When MgBi$_{2}$Te$_{4}$ (space group R$\bar{3}$m) (strained +3.6% in shear between [0001] and [1$\bar{1}$00]) is calculated with GFN1-xTB (tight binding) (remark: without LO-TO splitting), the top optical phonon is 276 cm-1. When GaIn3As2PSb (space group Cm) is calculated with PET-OMat-S (machine-learned potential) (remark: without LO-TO splitting), the top optical phonon is 279 cm-1. We ran PET-OMat-S (machine-learned potential) on InNiF$_{6}$ (space group R$\bar{3}$) ([0001] axis strained uniaxially by +3%) (remark: without LO-TO splitting) and found that its top optical phonon is 603 cm-1. When B20 MnSi (space group P213) (+2.25% biaxial strain in the (001) plane) is calculated with DFT-HSE06 (remark: doubtful; without LO-TO splitting), the top optical phonon is 393 cm-1. In experiments on unstrained MnSi (P213), the highest zone-centre phonon is 452 cm⁻¹ (single crystal, 17 K, Raman scattering).